First-principles data

Q: What does DD-RSH-CAM give for Cl1 I1 Tl2 (space group No. 6)?
A: The theoretical E_g is 2.7 eV.

Task: estimate the PET-MAD-S 1.6+D3(BJ) (machine-learned potential) result for Hf1 O4 Zr1 (space group No. 59).
Answer: atomic volume 11 A^3/atom

Task: estimate the r2SCAN meta-GGA result for C1 Hf2 N1 Ta2 (space group No. 65).
Answer: atomic volume 15 A^3/atom

Q: What does HSE06 hybrid DFT give for Y6Co4NiPd (space group I4/mmm) (+1.2% uniaxial strain along [100])?
A: The density of states N(E) averaged over approximately E_F ± 0.4 eV is 0.448 states/eV per atom, the spin polarization near the Fermi level is 15.31 %, the largest single-site spin moment (m_max) is 1.599 μB, the strain energy per atom is 1.186 meV atom⁻¹ and the stress along the uniaxial loading direction (positive for tension) is 1.427 GPa.

Task: estimate the r2SCAN meta-GGA result for Mo2 Nb1 Ru9 (space group No. 164).
Answer: theoretical E_g 0.0 eV

Q: What does r2SCAN meta-GGA give for Ge1 O8 Pb1 Zn4 (space group No. 216)?
A: The atomic volume is 11 A^3/atom.

Q: What does r2SCAN meta-GGA give for Pb3 Se1 Te3 Zn1 (space group No. 6) (lattice fixed to that of Hg3ZnSeTe3)?
A: The mean NN distance is 2.778 Å and the Pb-site bond length averaged over the 4 nearest neighbours is 3.115 Å.

Q: What does rev-vdW-DF2 give for Cu2 In1 Rh3 (space group No. 123)?
A: The magnetic moment per atom is 0.2 μB/atom.

Q: What does CHGNet 0.3.0 (machine-learned potential) give for Au1 Ni4 (space group No. 166) (pressure: 8 GPa)?
A: The frequency of the lowest Γ-point optical mode (negative values denote imaginary frequencies) is 21.94 cm-1.

Q: What does r2SCAN meta-GGA give for Cs3 Na3 P2 (space group No. 166)?
A: The mass density is 2.840 g/cc, the mean NN distance is 3.118 Å, the a-axis lattice constant is 6.639 Å, the length of lattice vector c is 24.34 Å and the Na-site bond length averaged over the 2 nearest neighbours is 2.769 Å.

Task: estimate the DFT (PBEsol) result for Mg1 Pd1 Pt1 Zr1 (space group No. 216) (remark: without LO-TO splitting).
Answer: top zone-centre optical mode 271 cm-1

Task: estimate the DFT (PBEsol) result for BaCaSn (space group P4/nmm).
Answer: m_e* 0.14 m₀

Q: What does r2SCAN meta-GGA give for Cu1 Ge1 Zn2 (space group No. 194)?
A: The mass density is 7.345 g/cc, the mean NN distance is 2.487 Å, the a-axis lattice constant is 4.185 Å, the length of lattice vector c is 7.959 Å and the Cu-site bond length averaged over the 11 nearest neighbours is 2.653 Å.

Task: estimate the SCAN result for Al1 Ga4 Sb5 (space group No. 44) (remark: doubtful: it includes the strain energy of another functional's geometry).
Answer: formation enthalpy -0.2 eV per atom

Task: estimate the r2SCAN meta-GGA result for Fe1 Mn1 Nb2 (space group No. 225).
Answer: frequency of the lowest Γ-point optical mode (negative values denote imaginary frequencies) 213.1 cm-1

Task: estimate the PET-OMAD-S (machine-learned potential) result for Co1 Si1 (space group No. 12) (remark: without LO-TO splitting).
Answer: top zone-centre optical mode 435 cm-1
Measurements on Co1 Si1 (B20 cubic, P213) find a highest zone-centre phonon of 423.4 cm⁻¹ (single crystal, 40 K, inelastic neutron scattering).